{"formula": "α-cristobalite SiO2", "sg": "P41212", "xc": "PBEsol", "remark": "without LO-TO splitting", "maximum zone-center phonon frequency (no LO-TO splitting) [1/cm]": 1185, "experimental value": "highest zone-centre phonon 1196 cm⁻¹ (powder, infrared spectroscopy)"}
{"formula": "K2BaSnI6", "sg": "R3", "case": "at 2 GPa", "xc": "r²SCAN", "conduction-band effective mass [m₀]": 1.16}
{"formula": "CI2Se4", "sg": "Pna21", "case": "at 6 GPa", "xc": "r²SCAN+D3(BJ)", "calculated direct band gap [eV]": 1.409}
{"formula": "SrPbBi₄O₈", "sg": "Cm, #8", "case": "lattice parameters set to BaSrBi₄O₈ values", "xc": "r²SCAN", "conduction-band effective mass [m₀]": 0.50}
{"formula": "Hf₃Ta₄TiSi₄", "sg": "Amm2, #38", "xc": "r²SCAN-L", "DOS near EF (about ±0.4 eV) [states/eV per atom]": 0.528}
{"formula": "NiAu₅", "sg": "P2/m, #10", "xc": "EAM (force field)", "arithmetic mean of the Voigt and Reuss shear moduli [GPa]": 34.37, "Young's modulus E in the Hill approximation [GPa]": 96.50, "Poisson's ratio (Hill)": 0.404, "aggregate compressional wave velocity VP [km/s]": 3.442, "polycrystalline shear wave velocity [km/s]": 1.383, "Debye temperature from elastic constants [K]": 184.8}
{"formula": "MgCd₃SeSTe₂", "sg": "Cm, #8", "xc": "MACE-MPA-0 (machine-learned potential)", "atomic volume [Å3/atom]": 31.4}
{"formula": "In₄Ga₂Se₅S", "sg": "P3m1, #156", "case": "+1.2% axial strain in the [1-100] direction", "xc": "B3PW91", "calculated electronic band gap [eV]": 1.43}
{"formula": "C10H6Te2", "sg": "P-1", "xc": "r²SCAN+rVV10+SOC", "conduction-band effective mass [m₀]": 1.88}
{"formula": "CH₈AsN₃O₄", "sg": "P2₁/c, #14", "xc": "DSH", "calculated electronic band gap [eV]": 8.26}
{"formula": "ordered PbSe₀.₅Te₀.₅", "sg": "P4/mmm, #123", "xc": "HSE06", "energy relative to the ordered Imma structure [meV atom⁻¹]": 13.55}
{"formula": "Sc4RuPd2Zn", "sg": "R-3m", "xc": "PBEsol", "incompressibility [GPa]": 118}